{"formula": "ordered Hf0.75Zr0.25O2", "sg": "Amm2", "case": "+0.5% uniaxial strain along [001]", "xc": "PBE", "theoretical VBM–CBM gap [eV]": 4.41}
{"formula": "LaHfNO2", "sg": "I212121", "xc": "r2SCAN", "theoretical VBM–CBM gap [eV]": 2.87, "experiment": "LaHfNO2 (Pnma): band gap = 3.35 eV"}
{"formula": "ZrVN2 (zirconium vanadium nitride)", "sg": "P-3m1", "case": "-4.5% biaxial strain in the (0001) plane, other dimensions held", "xc": "PBE", "theoretical VBM–CBM gap [eV]": 0.00}
{"formula": "ordered PtGe0.5Si0.5", "sg": "P21/c", "case": "on the lattice of Ni2GeSi", "xc": "WC", "theoretical VBM–CBM gap [eV]": 0.00}
{"formula": "ScInGa2S6 (scandium indium gallium sulfide)", "sg": "P-3m1", "xc": "LDA", "remark": "doubtful: the result may owe much to the strain of another method's geometry", "theoretical VBM–CBM gap [eV]": 0.00}
{"formula": "WKN2F", "sg": "P4/mmm", "xc": "r2SCAN", "theoretical VBM–CBM gap [eV]": 0.00}
{"formula": "HfSi4C3Ge2", "sg": "I-4m2", "case": "-2% uniaxial strain along [001]", "xc": "PBEsol", "theoretical VBM–CBM gap [eV]": 0.00}
{"formula": "alpha-cristobalite SiO2", "xc": "HSE06", "theoretical VBM–CBM gap [eV]": 7.40, "experiment": "SiO2 (α-quartz, P3121): band gap = 8.9 eV"}
{"formula": "Sn2WMoS8", "sg": "Pmm2", "case": "-3% uniaxial strain along [100]", "xc": "PBE+D3(BJ)", "theoretical VBM–CBM gap [eV]": 0.00}
{"formula": "Ga3PSb2", "sg": "Imm2", "xc": "PBEsol", "remark": "doubtful: the gap is so narrow that the bands may be crossed or inverted", "theoretical VBM–CBM gap [eV]": 0.12}
{"formula": "Ti3Mo3Al2C4 (titanium molybdenum aluminum carbide)", "sg": "P-3m1", "xc": "LAK", "theoretical VBM–CBM gap [eV]": 0.00}
{"formula": "2H-SnS2", "sg": "P-3m1", "case": "-0.5% uniaxial strain along [1-100]", "xc": "HSE06", "theoretical VBM–CBM gap [eV]": 1.88, "experiment": "unstrained SnS2 (P-3m1): band gap = 2.31 eV"}
{"formula": "ordered Cd0.5Zn0.5S", "sg": "P3m1", "case": "P3m1 order with 25% unlike pairs", "xc": "HSE06@PBE", "theoretical VBM–CBM gap [eV]": 2.38}
{"formula": "cubic perovskite MgCsF3", "xc": "PBEsol", "theoretical VBM–CBM gap [eV]": 6.88}
{"formula": "Ca4GeBr4", "sg": "P-43m", "xc": "HSE06", "theoretical VBM–CBM gap [eV]": 0.93}
{"formula": "Nb2Mo3 intermetallic", "sg": "C2/m", "xc": "PBEsol", "theoretical VBM–CBM gap [eV]": 0.00}